DFT results

Task: estimate the r2SCAN+rVV10 result for K2GeF6 (P-3m1).
Answer: lowest optical phonon frequency ω_opt(Γ) 93 cm-1 and highest zone-centre vibrational frequency including the LO shift 652 cm-1

Task: estimate the r2SCAN, for the best-conducting or the mean polarisation result for KSrNb2O6 (Fm-3m).
Answer: ħω_p of the lowest plasmon (most conductive polarisation or polarisation average) 1.83 eV

Q: What does phonons alone in r2SCAN, at 300 K give for NaAu2 (Fd-3m)?
A: The electron mean free path λ at 300 K (r2SCAN) is 15.1 nm.

Q: What does derived from HSE06 and from r2SCAN's bands fitted to HSE06's (with spin-orbit coupling) give for BeICl (P42/nmc) (temperature: 300, bands: hse06, carriers: holes, doping: 19)?
A: The calculated band gap with SOC is 4.19 eV.

Q: What does r2SCAN+D4 give for Hg(IO3)2 (P21/c)?
A: The lowest optical phonon frequency ω_opt(Γ) is 46 cm-1, the highest zone-centre vibrational frequency including the LO shift is 795 cm-1 and the smallest principal static dielectric constant is 13.32.

Q: What does r2SCAN+rVV10 give for KSnN (P63mc)?
A: The enthalpy of formation is -0.18 eV per atom.

Q: What does r2SCAN meta-GGA give for Zr3Nb2Sn3B (P63/mcm)?
A: The average volume per atom is 19.1 Å³/atom.

Q: What does DD-r2SCANH with spin-orbit coupling give for rosiaite-type PbSb2O6?
A: The calculated band gap Eg is 4.14 eV.
Measurements on it find a band gap of 3.54 eV (powder, UV-vis diffuse reflectance).

Q: What does r2SCAN meta-GGA give for LiSi2As3 (Cmc21) (temperature: 300, grain: 50)?
A: The c-axis κ_lat at 300 K from first-principles Boltzmann transport (r²SCAN) is 16.12 W/(m K) and the κL/κL,bulk for a grain size of 50 nm (r2SCAN, 300 K) is 37 %.

Task: estimate the r2SCAN+D4 result for HgTiO3 (R3c).
Answer: calculated direct gap Eg^dir 1.86 eV

Task: estimate the DFT (PBEsol) result for MoReO6 (P4mm).
Answer: average volume per atom 13.4 Å³/atom

Task: estimate the r2SCAN meta-GGA result for Tl2O (P-3m1).
Answer: ε∞ 11.81

Task: estimate the Boltzmann equation in PET-MAD, on a structure that the potential relaxed and DFT didn't result for Ba2CaLaSb3 (P213) (temperature: 300).
Answer: MLIP-BTE ⟨κ_lat⟩ at 300 K 0.57 W/(m K), BTE-calculated κ_latt in the direction of easiest heat flow at 300 K (ML interatomic potential) 0.57 W/(m K), smallest principal value of the MLIP-based BTE lattice thermal conductivity tensor at 300 K 0.57 W/(m K), κL,max/κL,min at 300 K (MLIP, BTE) 1.00, mean lattice contribution to the thermal conductivity at 300 K with all elements monoisotopic (Boltzmann equation, machine-learnt potential) 0.58 W/(m K) and phonon ⟨Γ/ω⟩ at 300 K (MLIP, BTE) 2.7 %

Q: What does DFT (PBEsol) give for Ba2ZrTiO6 (Fm-3m)?
A: The average volume per atom is 13.5 Å³/atom.

Q: What does HSE06 hybrid DFT give for LiCdSb (P63mc)?
A: The calculated band gap Eg is 0.70 eV.

Q: What does r2SCAN+rVV10 give for Hg3O2(SO4) (R3m)?
A: The enthalpy of formation is -0.90 eV per atom.
Measurements on Hg3O2(SO4) (schuetteite, P3121) find a formation enthalpy of -932.4 kJ/mol, or -0.9664 eV/atom (298.15 K).

Task: estimate the optB86b-vdW result for PdSO3 (P21/m).
Answer: density 4.30 g/cc and energy relative to competing phases 44 meV per atom

Task: estimate the r2SCAN meta-GGA result for ThHfO4 (P21/c).
Answer: total magnetic moment per atom 0.00 μB/atom

Task: estimate the r2SCAN meta-GGA result for MgGa2 (I41/amd).
Answer: total magnetic moment per atom 0.00 μB/atom

Task: estimate the r2SCAN meta-GGA result for K2NiF4-type Sr2ZrO4.
Answer: ε∞ 3.88, frequency of the lowest-lying optical mode 25 cm-1, highest zone-centre vibrational frequency including the LO shift 740 cm-1, maximum refractive index n over all polarization directions 1.99 and max. principal BEC of Zr 5.81 e

Q: What does r2SCAN, from the optical spectrum give for Rb3BrF (P3m1)?
A: The Drude plasma energy ħω_p is 2.02 eV.

Q: What does r2SCAN meta-GGA give for CsGaSbBr7 (Cm)?
A: The density is 3.84 g/cc, the energy relative to competing phases is 17 meV per atom and the atomisation energy per atom is 2.65 eV per atom.

Task: estimate the r2SCAN meta-GGA result for elpasolite-type (NH4)2NaGaF6.
Answer: enthalpy of formation -1.63 eV per atom

Task: estimate the r2SCAN meta-GGA result for Li3GaAs2 (Cmce).
Answer: enthalpy of formation -0.73 eV per atom